{"compound": "Se", "space_group": "Pm-3m", "method": "r²SCAN+D4", "volume [Å^3/atom]": 22.0, "experiment": "Se (P21/c): volume = 29.81 Å³/atom (299 K, diffraction)"}
{"compound": "ordered Ga0.4Al0.6", "space_group": "No. 71", "method": "DFT-PBEsol", "volume [Å^3/atom]": 16.8}